Calculated properties

Compound, Symmetry, System, Theory, Remark, Result, observed
palladium(II) selenide, P42/mmc, "As_{Se}, doped with 12.5% arsenic", HISS, -, DOS near EF (about ±0.4 eV) 0.131 states/eV per atom, -
Ga5BAs6, Cm, "neutral Li interstitial, 72-atom cell", r²SCAN+D3(BJ), -, computed largest gap near EF 0.585 eV; computed energy gap between occupied and unoccupied states 0.000 eV, -
V5Se4, I4/m, "Li_{V} (12-fold site), site fraction 1/15", PBEsol, -, DOS near EF (about ±0.4 eV) 0.752 states/eV per atom, -
WMoO6, Pm, -, SG4, doubtful, electron band mass 0.78 m₀, -
NbRuNiAl, F-43m, "(110)-oriented surface, 4.3-Å-thick slab", BLYP, -, computed VBM–CBM gap 0.00 eV, -
Rb2LiRhBr6, P-3m1, -, PBEsol, -, C33 22.78 GPa; C44 1.62 GPa; Poisson's ratio (Hill) 0.318; vL (polycrystal) 2.059 km s⁻¹; polycrystalline shear wave velocity 1.063 km s⁻¹; elastic Debye temperature θD 115.0 K, -
lithium oxide, Fm-3m, "Sn_{Li}, site fraction 1/16", r2SCAN, -, computed largest gap near EF 0.929 eV; computed energy gap between occupied and unoccupied states 0.509 eV, undoped Li2O (Fm-3m): band gap = 8.0 eV (single crystal)
LaTaGe, P4/nmm, "Ga substituting for Ge, 1 in 8", rev-vdW-DF2, doubtful: it includes the strain energy of another functional's geometry, ΔE_sub 0.77 eV, -
Fr2NbF6, P-3m1, -, PBEsol, -, DOS near EF (about ±0.4 eV) 0.920 states/eV per atom, -
SrGa2Te4, Cccm, "Ba_{Sr}, site fraction 1/4", LDA, -, computed largest gap near EF 0.460 eV; computed energy gap between occupied and unoccupied states 0.460 eV, "undoped SrGa2Te4 (I4/mcm): band gap = 0.93 eV (powder, 295 K, diffuse reflectance)"
MgCuSi, P31m, "neutral V_{Si} (next to 6 Cu and 3 Mg), 27-atom supercell, elemental reference states", r2SCAN, -, formation energy E_f 0.33 eV, -
CsAuSe3, C2/c, -, HSE06, -, volume per atom 35.0 Å3/atom, volume = 31.67 Å³/atom (diffraction)
YZrZn2, Fm-3m, "(110)-oriented surface, 9.6-Å-thick slab", r2SCAN, -, DOS near EF (about ±0.2 eV) 0.922 states/eV per atom, -
InAu3Sb, Pmmn, -, PBEsol, -, volume per atom 20.7 Å3/atom, -
RuAsP, P2/m, -, r2SCAN, -, a-axis lattice constant 5.277 Å; unit-cell parameter b 2.952 Å; cell parameter along the c axis 6.059 Å, -
Y2Ni2Sn, -, "(100) thin film, thickness ≈ 7 Å, indices referred to the ordered cell", r2SCAN, -, electron work function 3.11 eV, -
vanadyl molybdate, P4/n, "Sb_{Mo}, site fraction 1/4", r2SCAN, -, DOS near EF (about ±0.4 eV) 0.157 states/eV per atom; spin polarization near the Fermi level 99.89 %; total magnetic moment per cell 3 μB; largest single-site spin moment (m_max) 0.549 μB, -
Mg2Ga2S5, P-3m1, "neutral S_{Ga}, 36 atoms per supercell", rVV10, -, computed largest gap near EF 0.474 eV; computed energy gap between occupied and unoccupied states 0.000 eV, -
calcium orthostannate, Pbam, "(100)-oriented surface, 8.6-Å-thick slab", SG4, -, electron affinity (EA) 3.58 eV, -
Pb3SnS2Se2, P4/mmm, -, PET-OMat-S (machine-learned potential), -, volume per atom 28.1 Å3/atom, -
Zn3In2Ge3N8, Cmm2, "C_{N} (next to 1 In and 3 Zn), site fraction 1/16", r2SCAN, -, DOS near EF (about ±0.4 eV) 0.091 states/eV per atom, -
HfNb2VC4, I4/mmm, "(100) surface, 6.6 Å film", r²SCAN+SOC, -, electron work function 3.43 eV, -
PbMn2Cl6, P-31m, "(11-20) surface, 9.7 Å film", SOGGA, doubtful: it includes the strain energy of another functional's geometry, surface energy σ 0.23 J m⁻², -
NbMnFeAl, F-43m, -, LDA, -, DOS near EF (about ±0.2 eV) 1.021 states/eV per atom; mean carrier speed at the Fermi energy 2.021 10⁵ m/s; spin polarization near the Fermi level -59.13 %; largest single-site spin moment (m_max) 0.578 μB, -